DFT results

Compound & Symmetry & Case & Functional & Remark & Result & measured \\
\hline
ordered MgSe$_{0.6}$Te$_{0.4}$ & Imm2 & - & DFT-HSE06 & - & ρ$_{calc}$ 3.501 g/cc; average distance from each atom to its closest neighbor 2.620 Å; unit-cell parameter a 4.352 Å; lattice constant b 21.88 Å; c-axis length 6.112 Å; mean bond length between the Mg site and its 4 nearest neighbours 2.668 Å & - \\
AsSeCl & C2/m & at 4 GPa & DD-PBE0 & - & calculated minimum direct band gap 1.790 eV & - \\
Y3GaO6 & Cmc21 & at 8 GPa & DD-r²SCANH+SOC & - & calculated energy gap 6.84 eV & Y3GaO6 (Cmc21) at ambient pressure: band gap = 5.49 eV (powder, UV-visible absorption) \\
Zr2CuAs4 & P-4m2 & -0.75% biaxial strain in the (001) plane & MACE-MPA-0 (machine-learned potential) & without LO-TO splitting & ω$_{max}$(Γ) 219 cm⁻¹ & - \\